DFT results

baddeleyite-type hafnium dioxide, lanthanum-for-hafnium substitution paired with a tungsten-for-hafnium substitution
functional: PBE0
remark: some electrons of La_Hf–W_Hf(-4) may be the host's own
transition level above valence band (-2/-4): 5.94 eV

ditantalum silicide (Ta2Si) (I4/mcm, #140), Ga in dilute solid solution
functional: r2SCAN
remark: it replaces Si; with a chemical potential of -1.64 eV for the replaced atom
heat of solution from its element: -0.71 eV

MgZnTe2 (I-42d), (101) surface, ending in half a plane of Te over Mg, from the bulk band edges
functional: HSE06
ionization potential: 6.2 eV

θ-aluminium oxide (C2/m, #12), interstitial silicon diffusion, q = 0
functional: HSE06
migration barrier (along [0 1 0]): 0.34 eV

MgZrN2 (I4_1/amd, #141), magnesium on the zirconium site, in the growth that favours it most
functional: r2SCAN with HSE06 band edges
remark: further charges may be stable
formation energy with Fermi level at valence band top (charge 0): 3.32 eV
formation energy with Fermi level at valence band top (charge -1): 3.32 eV
formation energy with Fermi level at valence band top (charge -2): 3.33 eV

(02-21) Cu3VSeS3 surface (R3m, #160), V termination above 2 S
functional: r2SCAN
work function: 4.3 eV

ammonium tetrafluoroaluminate (NH4AlF4) (P4_2/mbc, #135), (001) slab, half a layer of H termination above half a layer of N, half a layer of H and F, from the bulk band edges
functional: HSE06
electron affinity: -2.0 eV

calcite-type scandium borate, europium-for-scandium substitution
functional: HSE06
transition level above valence band (0/-1): 4.68 eV
transition level below conduction band (0/-1): 1.62 eV

phosphorus heptabromide (PBr7) (Pnma, #62), (011) slab, Br termination above 2 Br
functional: r2SCAN+rVV10
surface energy: 0.1 J/m²

(100) SrCuV2O7 surface (Pnma, #62), Sr termination above 2 O
functional: r2SCAN
tensile surface stress averaged over directions: 0.1 N/m

C14 CaMg2, interstitial magnesium diffusion, path: the easiest
functional: r2SCAN on a learned potential's paths
migration barrier: 0.11 eV

(110) orthorhombic perovskite YGaO3 surface, O termination above half a layer of O and Y
functional: r2SCAN
outer atoms move out from slab middle (O): -0.06 Å

B2AsP (P-4m2, #115), carbon-for-phosphorus substitution, in the growth that favours it most
functional: r2SCAN with HSE06 band edges
formation energy with Fermi level in mid gap: 1.55 eV

manganese(II) orthophosphate (Mn3(PO4)2) (P2_1/c, #14), neutral oxygen vacancy, site 4e at 0.13 0.71 0.14, O-rich
functional: r2SCAN+U
change of net moment: 0.0 μB

Ba2(BO3)Br (P-3m1), Br on O's site
functional: r2SCAN with HSE06 band edges
transition level above valence band (+1/0): 2.85 eV
transition level below conduction band (+1/0): 2.04 eV
transition level above valence band (0/-1): 3.50 eV
transition level below conduction band (0/-1): 1.39 eV

CaZn(CO3)2 (R-3, #148), interstitial hydrogen, in the growth that favours it most
functional: r2SCAN with HSE06 band edges
formation energy with Fermi level in mid gap: 1.69 eV

Zr3Sn2Se8 (C2/m), N on Se's site, site 4i at 0.11 0 0.4
functional: r2SCAN+rVV10 with HSE06 band edges
transition level above valence band (0/-1): 0.00 eV
transition level below conduction band (0/-1): 0.90 eV

Nb3Se4 (P6_3/m, #176), selenium diffusion via vacancies, path: the easiest
functional: r2SCAN on a learned potential's paths
migration barrier: 2.15 eV

(110) vacancy-ordered double perovskite rubidium hexabromopalladate surface (Fm-3m, #225), 2 Br termination above Rb2PdBr2
functional: r2SCAN+rVV10
surface energy: 0.2 J/m²

cesium nitrite (CsNO2) (P3_121, #152), excess electron self-trapped as a small polaron
functional: r2SCAN
trapping energy: 1.29 eV
level below conduction band: 2.69 eV
distortion energy: 1.40 eV
hopping barrier: 0.41 eV

Zr3.75Sc1.25Si3 (P6_3/mcm, #193), chemically disordered alloy
functional: r2SCAN
mixing energy: 8.6 meV/atom
interaction parameter: 0.073 eV per shared site
density: 5.18 g/cm³
volume above Vegard's law: -0.3 %

defect chalcopyrite zinc thiogallate, interstitial hydrogen, in the growth that favours it most
functional: r2SCAN with HSE06 band edges
formation energy with Fermi level in mid gap: 1.31 eV

(110) La3NbO7 surface (Cmcm, #63), half a layer of O termination above 3 O, from the bulk band edges
functional: r2SCAN
ionization potential: 6.3 eV

zircon scandium vanadate, molybdenum-for-vanadium substitution
functional: DD-RSH-CAM
remark: further charges may be stable
zero phonon line (hole capture at charge 0): 4.49 eV
relaxation energy (hole capture at charge 0): 1.43 eV
mean phonon energy (hole capture at charge 0): 87 meV
lower bound on the Huang Rhys factor (hole capture at charge 0): 16.4
classical barrier to nonradiative capture (hole capture at charge 0): 1.63 eV
emission peak if radiative (hole capture at charge 0): 3.05 eV

(001) FeNi3 surface (C2/m, #12), half a layer of Ni termination above Ni and Fe
functional: r2SCAN
work function: 4.7 eV

MgZn4O5 (P3m1), (11-20) surface, ending in MgZn4O5 over MgZn4O5, from the bulk band edges
functional: HSE06
electron affinity: 4.0 eV
experimental value: Zn0.8Mg0.2O (P63mc): electron affinity = 3.7 eV (film, UPS and UV-vis Tauc gap)

alpha-quartz SiO2 (P3221), Al on Si's site
functional: r2SCAN with HSE06 band edges
remark: further charges may be stable
zero phonon line (electron capture at charge 0): 5.23 eV
relaxation energy (electron capture at charge 0): 1.41 eV
mean phonon energy (electron capture at charge 0): 90 meV
lower bound on the Huang Rhys factor (electron capture at charge 0): 15.7
classical barrier to nonradiative capture (electron capture at charge 0): 2.57 eV
emission peak if radiative (electron capture at charge 0): 3.81 eV

BeCdGe2P4 (I-4, #82), aluminum-for-germanium substitution, site 2b at 0 0 0.5, in the growth that favours it most
functional: r2SCAN with HSE06 band edges
formation energy with Fermi level at valence band top (charge 0): 0.85 eV
formation energy with Fermi level at valence band top (charge -1): 0.88 eV

CdSe6Br2 (C2/m, #12)
functional: r2SCAN+rVV10
calculated layer band gap: 1.55 eV
calculated layer least direct gap: 1.67 eV

ordered Hf0.5Zr0.5NI (Pmm2, #25)
functional: HSE06
calculated layer band gap: 2.48 eV

(103) GdRu2Ge2 surface (I4/mmm, #139), Ru termination above Ge
functional: r2SCAN
tensile surface stress averaged over directions: 0.8 N/m

Te4O9 (R-3, #148), fluorine-for-oxygen substitution, site 18f at 0.02 0.17 0.26, in equilibrium with the phases into which the crystal would decompose
functional: r2SCAN+rVV10 with HSE06 band edges
remark: further charges may be stable
formation energy with Fermi level in mid gap: 0.15 eV